Computed values

Cd3SnS2Te2 (P3m1), at 6 GPa by vdW-DF3-opt2 → cell volume per atom 27.8 Å3/atom
tetragonal As4CdGeIn2 (#121) by B1WC → cell volume per atom 26.0 Å3/atom
ZrPdSn (F-43m), +1% biaxial strain in the (111) plane by HSE06 → cell volume per atom 21.5 Å3/atom; vs experiment: unstrained ZrPdSn (F-43m): volume 21.05 Å³/atom (diffraction)
Ba2FeCd (R3m) by MACE-MPA-0 (machine-learned potential) → cell volume per atom 41.9 Å3/atom
tetragonal As2CsMg4P (#123), at 4.5 GPa by GGA-PBEsol → cell volume per atom 22.8 Å3/atom
CdMg7O8 (P3m1) by r²SCAN → cell volume per atom 12.3 Å3/atom
hexagonal Al3AuMg3Si2 (#189) by PET-OMat-S (machine-learned potential) → cell volume per atom 17.9 Å3/atom
orthorhombic Nb2Ni3 (#71) by MACE-MPA-0 (machine-learned potential) → cell volume per atom 13.8 Å3/atom
monoclinic BaCaN4 (#5), (001)-plane biaxial strain: -2% by GGA-PBEsol → cell volume per atom 14.7 Å3/atom
orthorhombic GeSi6Sn (#25), at 4 GPa by r²SCAN → cell volume per atom 21.1 Å3/atom
tetragonal CuPdZr (#107) by PET-MAD-S 1.6 (machine-learned potential) → cell volume per atom 16.4 Å3/atom
rhombohedral CdHg2Te5Zn2 (#160) by r²SCAN → cell volume per atom 32.6 Å3/atom
trigonal LuO6SbTi (#149) by r²SCAN → cell volume per atom 12.1 Å3/atom
rhombohedral AlO3Sb (#160) by WC → cell volume per atom 11.1 Å3/atom
Sc3GaN4 (C2/m) by PET-MAD-S 1.6 (machine-learned potential) → cell volume per atom 10.9 Å3/atom
tetragonal GeIn2MgN4 (#121), (100)-plane biaxial strain: -1% by PET-OMAD-S (machine-learned potential) → cell volume per atom 13.5 Å3/atom